Calculated properties

Calculations on Ag2In2Te3Se in C2, No. 5 with r²SCAN+rVV10 yield a mean atomic volume of 31.9 Å3/atom.
Calculations on Pd2SbPo in P-6m2, No. 187 with r²SCAN+rVV10 yield a mean atomic volume of 21.9 Å3/atom.
Calculations on bismuth oxysulfide (Bi2O2S) in I4/mmm, No. 139 with r2SCAN meta-GGA yield a mean atomic volume of 17.7 Å3/atom.
Experiment gives Ba3InAs3 (Pnma) a volume of 32.86 Å³/atom (diffraction). With r²SCAN+rVV10, we obtain for Ba3InAs3 in Pnma, No. 62 a mean atomic volume of 33.3 Å3/atom.
Calculations on CuFeGaO4 in Imma with r²SCAN+U yield a mean atomic volume of 10.4 Å3/atom.
With r2SCAN meta-GGA, we obtain for V6PdGa in Pm-3, No. 200 a mean atomic volume of 13.8 Å3/atom.
Calculations on Ca2TiWO6 in P2_1/c, No. 14 with r²SCAN+U+rVV10 yield a mean atomic volume of 11.5 Å3/atom.
Measurements on Ga2S3 (Cc) find a volume of 21.34 Å³/atom (294 K, diffraction). Calculations on hexagonal gallium sesquisulfide in P6_1, No. 169 with r²SCANh yield a mean atomic volume of 21.9 Å3/atom.
Calculations on Ba2Ta2O7 in Cmcm with r2SCAN meta-GGA yield a mean atomic volume of 14.8 Å3/atom.
With r2SCAN meta-GGA, we obtain for HfNiGa in P-62m, No. 189 a mean atomic volume of 15.1 Å3/atom.
With HSE06 hybrid DFT, we obtain for LiSrLaF6 in P3, No. 143 a mean atomic volume of 13.4 Å3/atom.
Calculations on iridium tetrafluoride (IrF4) in Fdd2, No. 43 with r2SCAN meta-GGA yield a mean atomic volume of 12.8 Å3/atom.
Calculations on zirconium monogermanide (ZrGe) in Pnma, No. 62 with r2SCAN meta-GGA yield a mean atomic volume of 18.8 Å3/atom.
Calculations on KFeCr2O8 in C2/m, No. 12 with r²SCAN+U yield a mean atomic volume of 15.1 Å3/atom.
Calculations on Tl2SeCl6 in Fm-3m, No. 225 with HSEsol yield a mean atomic volume of 26.2 Å3/atom.
Calculations on Ba2CaRhV2F14 in C2/c, No. 15 with r²SCAN+U yield a mean atomic volume of 14.0 Å3/atom.
With r2SCAN meta-GGA, we obtain for K2BeO2 in P21/c a mean atomic volume of 15.9 Å3/atom.
Calculations on Cu3Ga3SiTe8 in P-4, No. 81 with HSE06 hybrid DFT yield a mean atomic volume of 28.6 Å3/atom.
With r²SCANh, we obtain for Mg2GeSiN4 in Pmn21 a mean atomic volume of 11.0 Å3/atom.
Calculations on BeAl2Te4 in I-4 with HSE06 hybrid DFT yield a mean atomic volume of 28.9 Å3/atom.
As measured, ZnGeP2 (I-42d) has a volume of 20.05 Å³/atom (diffraction). With HSEsol, we obtain for chalcopyrite-type ZGP a mean atomic volume of 19.6 Å3/atom.
With r2SCAN meta-GGA, we obtain for Fe5Co in Cmmm, No. 65 a mean atomic volume of 11.5 Å3/atom.
When InP3O9 (Cc) is measured, the volume is 13.12 Å³/atom (diffraction). Calculations on indium metaphosphate (InP3O9) in Cc, No. 9 with r2SCAN meta-GGA yield a mean atomic volume of 13.3 Å3/atom.
With r2SCAN meta-GGA, we obtain for ScHf3Zr2 in P-62m, No. 189 a mean atomic volume of 22.9 Å3/atom.
With r²SCAN+rVV10, we obtain for beta-NaFeO2-type magnesium silicon nitride a mean atomic volume of 10.6 Å3/atom.
Calculations on Co4InO8 in F-43m, No. 216 with r2SCAN meta-GGA yield a mean atomic volume of 10.4 Å3/atom.
With HSE06+D3, we obtain for AgZn2GaTe4 in I-42m, No. 121 a mean atomic volume of 28.4 Å3/atom.
Calculations on InAlTe3 in Cc, No. 9 with r2SCAN meta-GGA yield a mean atomic volume of 34.9 Å3/atom.
With r2SCAN meta-GGA, we obtain for VMo2O6 in P4_2/mnm, No. 136 a mean atomic volume of 10.6 Å3/atom.
Measurements on CsAlF4 (P-62m) find a volume of 16.12 Å³/atom (diffraction). With r2SCAN meta-GGA, we obtain for cesium tetrafluoroaluminate (CsAlF4) in P-62m, No. 189 a mean atomic volume of 16.0 Å3/atom.
With optB86b-vdW, we obtain for GeH3Cl in Cmc21 a mean atomic volume of 16.0 Å3/atom.
With r2SCAN meta-GGA, we obtain for ordered Mg0.25Cd0.75Se in P-43m, No. 215 a mean atomic volume of 28.2 Å3/atom.